Calculated properties

## Cs4TeSe5 [#8]
revPBE results
remark: doubtful: it includes the strain energy of another functional's geometry
E_f: -0.81 eV per atom

## InGaSTe [Pmn21], (100) surface, 6.1 Å film
PBEsol results
mean nearest-neighbour (NN) spacing: 2.517 angstrom
film thickness (nucleus to nucleus): 4.517 angstrom
shortest nearest-neighbor distance: 2.376 angstrom

## VTaSe4 [P-6m2], neutral Se vacancy (next to 3 Ta), 24-atom cell, from the pure elements
PBE results
remark: doubtful: it includes the strain energy of another functional's geometry
energy of formation: 2.26 eV

## Ti2CSn MAX phase [#194]
PBEsol results
average DOS within approximately ±0.4 eV of the Fermi level: 0.493 states/eV per atom

## scandium zinc aluminum oxide ScZnAlO4 [#160]
r2SCAN results
bulk elastic modulus: 192 GPa

## HfGeO4 [P2/c]
MACE-MPA-0 (machine-learned potential) results
bulk elastic modulus: 165 GPa
measured: HfGeO4 (I41/a): bulk modulus = 242 GPa

## MoPt2 intermetallic [#71]
MEAM (force field) results
volume per atom: 14.9 Å³ per atom
measured: volume = 15.06 Å³/atom (diffraction)

## Sn2AsP [P4/mmm]
LDA results
average DOS within approximately ±0.4 eV of the Fermi level: 0.369 states/eV per atom

## BiSbTe3, neutral Sb-on-Te antisite (next to 4 Bi and 2 Sb) in a sheet, 20-atom cell
SCAN results
work function φ: 5.11 eV

## bismuth oxyselenide (Bi2O2Se) [#139], (100) facet, 3.9 Å film
PBE results
VBM depth below vacuum: 5.16 eV
measured: Bi2O2Se (I4/mmm): ionisation energy = 5.1 eV (n-type, valence band level)

## hafnium titanate (HfTiO4) [#7], (010) facet, 5.3 Å film
PBEsol results
calculated direct gap Eg,dir: 3.804 eV

## V2AlC MAX phase [P63/mmc], (10-10) surface, 5.0 Å film
MACE-MPA-0 (machine-learned potential) results
E_surf: 2.90 J/m²